tetragonal AlNaSiS4 in I-4 / r2SCAN meta-GGA (remark: doubtful) / hole mass (harmonic mean over directions) 1.728 m_e
tetragonal B7NAs6 in I-4m2 / r2SCAN meta-GGA / volume 12.5 Å³/atom
orthorhombic CuMn3 in Pmmn / r2SCAN meta-GGA (remark: doubtful: it includes the strain energy of another functional's geometry) / energy of formation 0.28 eV/atom
monoclinic Mg2CaS3 in C2/m / TASK (remark: doubtful) / mean electron mass 0.44 m_e
tetragonal ordered In0.6Ga0.4Sb in P4/mmm / HSE06 hybrid DFT / calculated band gap 0.00 eV
tetragonal Na4TeO5 in I4, at the lattice parameters of Ag4TeO5 / DFT (PBEsol) / calculated band gap 1.67 eV
rocksalt indium mononitride in Fm-3m, under biaxial strain of -1.6% in the (001) plane / DFT (PBEsol) / volume 12.3 Å³/atom; vs lab value: unstrained InN (P63mc): volume = 15.39 Å³/atom (diffraction)
cubic Mo2Ta in Fd-3m / r2SCAN meta-GGA / lattice constant a 7.407 Å / density 12.19 g/cm³ / mean distance to the nearest neighbour 2.769 Å
rhombohedral ordered PbS0.2Te0.8 in R-3m / MS2 (remark: doubtful) / mean electron mass 0.13 m_e
VMoPd8 in P4/m, on the lattice of VMoNi8 / HSEsol / density of states within about 0.2 eV of the Fermi level 0.445 states/eV per atom
monoclinic Mg2Ca2SiGe in Cm / MACE-MPA-0 (machine-learned potential) / transverse speed of sound in a polycrystal 3.627 km/s / elastic Debye temperature 419.1 K
triclinic NbMn2MgO6 in P1 / DFT (PBEsol) / energy of formation -2.20 eV/atom
TaVS4 in C2/m / r2SCAN+D3(BJ) / calculated band gap 0.00 eV
rhombohedral ordered Ge1.5Si0.5C3 in R3m / vdW-DF2 / volume 12.2 Å³/atom
orthorhombic Bi2MgBa2 in Cmc21, under uniaxial strain of -2.4% in the [010] direction, other dimensions fixed / HSE06 hybrid DFT / calculated band gap 0.98 eV
Rb3RhH6 in Fm-3m / r2SCAN meta-GGA / calculated band gap 3.40 eV
tetragonal Cu9FeTi2 in P4/mmm / EAM (force field) / volume 12.8 Å³/atom
tetragonal Ni9Fe2Co in P4/mmm, at the lattice parameters of CoPd2Ni9 / DFT (PBEsol) / net moment 1.08 μB/atom
rhombohedral MnK2GeF6 in R-3, under biaxial strain of +2% in the (0001) plane / WC / largest spin moment on one atom 4.568 μB
rhombohedral Nb3ZrO6 in R-3 / MACE-MPA-0 (machine-learned potential) (remark: without LO-TO splitting) / top optical phonon 671 cm-1
cubic Al2NiPt in Fm-3m / SCAN (remark: doubtful: it includes the strain energy of another functional's geometry) / energy of formation -1.03 eV/atom
body-centered cubic vanadium metal, under biaxial strain of +1% in the (111) plane / MEAM (force field) / energy relative to the unstrained cell 1.695 meV/atom / mean in-plane stress, positive in tension 1.936 GPa
CaOF in C2/m / DFT (PBEsol) / elastic Debye temperature 523.2 K
orthorhombic ScNbO4 (scandium orthoniobate) in Cmmm, [100] axis strained uniaxially by -1.6% / HLE16 / hole mass (harmonic mean over directions) 2.620 m_e